| crystal | symmetry | measured | theory | result |
|---|---|---|---|---|
| aluminum antimonide | #216 | smallest direct gap = 2.3 eV (zincblende, 0 K, at zone centre) | HSE06+D3 | computed least direct gap 2.61 eV |
| monoclinic nickel diphosphide | #15 | a = 6.374, b = 5.616, c = 5.629 Å (single crystal, 100 K, single-crystal X-ray diffraction, on the paper's own axes) | DFT (PBE) | lattice constant a 6.504 Å; lattice constant c 5.628 Å; cell angle β 119.44 degrees |
| tin niobate | #15 | - | SCAN | formation energy -2.6 eV per atom |
| AlTaNi₂ | #225 | a = 5.949 Å (Cu2MnAl type) | revPBE | lattice constant a 6.017 Å |